Computed values

formula; space group; system; method; remark; calculated band gap [eV]; measured
AuNi5Sn2; Amm2, orthorhombic; uniaxial [010] strain of -3%; LAK; -; 0.00; -
MgO2Sn; P4mm, tetragonal; -; r²SCAN+rVV10; -; 1.87; -
AgF6InNa2; Fm-3m, cubic; -; HSE06@PBE; -; 2.73; -
YSeH; P-6m2; -2.4% uniaxial strain along [11-20]; GW (G0W0@PBE); -; 2.51; -
AlGa2In2N5; C222_1, orthorhombic; uniaxial [010] strain of -1%; HSE06@PBE; -; 1.68; -
β-Si3N4; P63/m; started as P63/m; PBE0@PBE; -; 6.49; Si3N4 (amorphous): band gap = 5.0 eV (stoichiometric)
Mo2ReS8W; Cm, monoclinic; -; optB88-vdW; -; 0.00; -
chalcopyrite zinc germanium arsenide; -; -; DFT-r2SCAN; -; 0.63; band gap = 1.15 eV
Sc5GaN6; P4/mmm; -; LDA (VWN); -; 0.00; -
indium phosphide; -; (001) plane strained biaxially by +1%; GW (G0W0@LDA); -; 1.16; unstrained InP (cubic (-43m), F-43m): band gap = 1.35 eV
Al2GaInN4; P-4m2, tetragonal; -; PW91; -; 1.64; -
GeHfO8Zr2; Cm, monoclinic; -; DFT (LDA); -; 3.28; -
AlHf4N3; P6_3/mmc, hexagonal; -; LAK; -; 0.00; -
PtRuTaTi; Pmmm, orthorhombic; -; RPBE; -; 0.00; -
copper(I) sulfide; Pn-3m, cubic; -; GW (G0W0@PBE); -; 1.69; Cu2S (chalcocite, orthorhombic): band gap = 1.2 eV (direct)
ordered W0.5Mo0.5S2; -; sheet, uniaxial strain εyy = -1.5%, y in-plane and ⊥ shortest lattice vector; revPBE+SOC; -; 1.57; -
ScAlO3; R3c; -0.8% biaxial strain in the (0001) plane; DFT (LDA); -; 4.86; -
potassium tetrafluorocuprate(II); Fmmm, orthorhombic; -; LAK; not the ground state; 0.52; -
carbon; Fmmm, orthorhombic; uniaxial [100] strain of -1%; DFT (LDA); -; 0.00; unstrained C (diamond, Fd-3m): band gap = 5.4 eV (300 K)
ordered In0.5Ga0.5Se; -; sheet, in-plane strain: +4%, biaxial; PBE+D3(BJ); -; 0.92; -
beta-indium monoselenide; -; at 1.5 GPa; DFT-HSE06; -; 1.14; InSe (P63/mmc) at ambient pressure: band gap = 1.28 eV
hexagonal-diamond Ge; P63/mmc; +3.6% biaxial strain in the (10-10) plane, other dimensions held; DFT-PBE; -; 0.00; -
3R-molybdenum disulfide; R3m, rhombohedral; -; GW (G0W0@PBE); -; 1.36; -
GeSSe; -; sheet, same cell size and shape as HfSSe; DFT (LDA); -; 0.17; -